First-principles data

| compound | symmetry | system | theory | remark | result | observed |
|---|---|---|---|---|---|---|
| LiMnAs | P4/nmm | +2% uniaxial strain parallel to [110] | DFT (PBEsol) | - | theoretical bandgap 0.00 eV | - |
| B1 yttrium monobismuthide | - | - | DFT (r2SCAN) | without LO-TO splitting | maximum zone-center phonon frequency (no LO-TO splitting) 138 1/cm | - |
| BaAu2PbO4 | C2/m | -1.5% biaxial strain in the (001) plane | DFT (PBE) | - | distance from Ba to its farthest first-shell neighbor 2.771 Å; ε⊥ (normal to the (001) plane) 1.530 % | - |
| beta-GaAlO3 | - | +3.6% shear, axes [001] and [010] | PET-MAD-S 1.6 (machine-learned potential) | - | strain energy 2.320 meV/atom; τ_shear 2.058 GPa | - |
| zinc-blende BP | F-43m | - | PBE+D3 | - | average volume per atom 11.8 Å3/atom | volume = 11.68 Å³/atom (diffraction) |
| LuInN2 | P4/mmm | - | DFT (PBE) | - | G_Hill 112.8 GPa; VRH-averaged elastic modulus E 276.0 GPa; elastic stiffness c11 331.7 GPa; elastic stiffness c12 67.39 GPa; elastic stiffness c13 100.5 GPa; elastic stiffness c33 296.5 GPa | - |
| Ag3ScF2Cl4 | I4/mmm | - | rSCAN | - | theoretical smallest direct gap 3.152 eV | - |
| V7Ir3Pt18 | P-3m1 | - | DFT (PBE) | - | formation energy -0.43 eV/atom | - |
| ordered GaTe0.5Se0.5 | P4/mmm | - | PET-MAD-S 1.6 (machine-learned potential) | - | formation energy 0.09 eV/atom | - |
| GeSb2Te4 | - | sheet | DFT (PBEsol) | - | VBM depth below vacuum 4.83 eV | - |
| InScAl2Sb4 | Pmm2 | - | PET-OMAD-S (machine-learned potential) | without LO-TO splitting | maximum zone-center phonon frequency (no LO-TO splitting) 304 1/cm | - |
| RuNi | R-3m | (0001) biaxial strain, ε = +1% | SevenNet-0 (machine-learned potential) | - | average volume per atom 12.7 Å3/atom | - |